Q: What does HSE06 give for trigonal Cd6SeTe5 [P3m1, No. 156]?
A: The calculated bandgap is 1.27 eV.

Task: estimate the HSE06+D3(BJ) result for rhombohedral CS14 [R-3m, No. 166].
Answer: calculated bandgap 3.41 eV

Q: What does GW (G0W0 from r²SCAN) give for rhombohedral In6AlSb7 [R3, No. 146]?
A: The calculated bandgap is 0.53 eV.

Task: estimate the HSE06 result for rhombohedral MoPt3 [R-3m, No. 166].
Answer: calculated bandgap 0.00 eV

Task: estimate the mTASK result for orthorhombic Co6PtNi5 [Immm, No. 71].
Answer: calculated bandgap 0.00 eV

Task: estimate the r2SCAN result for tetragonal CaZrNb2O8 [I-4m2, No. 119] (applied [110]–[001] shear of +1.5%).
Answer: calculated bandgap 3.67 eV

Q: What does SCAN0 give for CuAgAl2Te4 [P1]?
A: The calculated bandgap is 1.60 eV.

Q: What does HSE12s give for cubic Rb3CrTe4 [I-43m, No. 217] (biaxially strained by -1.5% in the (001) plane)?
A: The calculated bandgap is 0.00 eV.

Q: What does OFR2 give for tetragonal CuAl6 [I4/mmm, No. 139]?
A: The calculated bandgap is 0.00 eV.

Task: estimate the HSE06+D3(BJ) result for monoclinic C10H10Cl4N2Pt [C2/m, No. 12] (under 2 GPa pressure).
Answer: calculated bandgap 2.12 eV

Task: estimate the vdW-DF3-opt2 result for monoclinic Cu3Cd2AsO6 [C2/m, No. 12].
Answer: calculated bandgap 0.16 eV

Q: What does HSE06 give for trigonal SrCaAg2AsP [P-3m1, No. 164] (biaxially strained by -1.5% in the (0001) plane)?
A: The calculated bandgap is 0.66 eV.

Q: What does GW (G0W0 from r²SCAN) give for orthorhombic SnPbGe4Si10 [Amm2, No. 38] (biaxially strained by +0.75% in the (010) plane)?
A: The calculated bandgap is 0.83 eV.

Task: estimate the PBEsol+DMFT result for MAX-phase Mo2GaC (uniaxial [0001] strain of -1.6%).
Answer: calculated bandgap 0.00 eV
As measured, unstrained Mo2GaC (P63/mmc) has a band gap of 0 eV (a metal, no gap).

Q: What does r2SCAN give for Cu2CrSiSe4 [Pmn21] (+3.6% biaxial strain in the (100) plane, other dimensions held)?
A: The calculated bandgap is 0.00 eV.

Task: estimate the optB88-vdW result for Sn6GePb5 [P3m1].
Answer: calculated bandgap 0.00 eV

Q: What does BEEF-vdW give for orthorhombic Cu2CdGeSe2Te2 [Fmm2, No. 42] (uniaxial [100] strain of -0.8%)?
A: The calculated bandgap is 0.00 eV.

Q: What does r²SCAN-L give for rhombohedral Al3Se4 [R-3m, No. 166] (in the In3Se4 lattice)?
A: The calculated bandgap is 0.00 eV.

Task: estimate the HSE06+D3 result for orthorhombic CClF3 [Cmc2_1, No. 36] (under 4 GPa pressure).
Answer: calculated bandgap 8.80 eV

Q: What does HSE06 give for cubic Ca8Co [Fm-3m, No. 225] (uniaxial [110] strain of -0.75%)?
A: The calculated bandgap is 0.00 eV.

Task: estimate the HSEsol result for SrPtGe2 [R-3m].
Answer: calculated bandgap 0.00 eV

Task: estimate the PBEsol+DMFT result for rhombohedral FeCuO3 [R-3, No. 148].
Answer: calculated bandgap 0.00 eV

Task: estimate the vdW-DF result for InGa3S4 [R3m].
Answer: calculated bandgap 1.42 eV

Task: estimate the HSE06 result for trigonal CoSb2O6 [P-31m, No. 162].
Answer: calculated bandgap 2.64 eV
Measurements on CoSb2O6 (P42/mnm) find an optical gap of 1.82 eV (powder, UV-visible spectroscopy).